Calculated properties

DFT (r2SCAN) predicts that PbSiF₆ (R3̄m, no. 166) has a shear modulus G of 27 GPa and a Young modulus of 72 GPa.
hybrid DFT (HSE06) predicts that LiScGe2O6 (Pmn21) has a computed bandgap energy of 5.10 eV.
r²SCAN+rVV10 predicts that KVF₆ (R3̄, no. 148) has a mean atomic volume of 13.3 A^3/atom.
Experiment gives Ca2Os2O7 (weberite, orthorhombic, Imma) a band gap of 0.24 eV (20 K, optical reflectance). DFT (r2SCAN) gives cubic pyrochlore Ca₂Os₂O₇ a computed bandgap energy of 0.54 eV.
DFT-PBE predicts that GaTeBr (Pnnm, no. 58) has a formation energy from the elements of -0.60 eV atom⁻¹.
DFT (r2SCAN) gives Sc₄MgAl₈ (I4/m, no. 87) a theoretical density of 2.90 g/cm^3, a signed distance to the hull of all other phases (positive above) of 162 meV/atom, a cohesive energy of 3.91 eV atom⁻¹ and an electronic density of states at the Fermi level N(E_F) of 0.55 per eV per atom.
DFT (r2SCAN) gives double perovskite Sr₂ErRuO₆ a formation energy from the elements of -2.77 eV atom⁻¹.
r²SCAN+rVV10 predicts that Rh₂Se₃ (Pbcn, no. 60) has a mean atomic volume of 18.1 A^3/atom.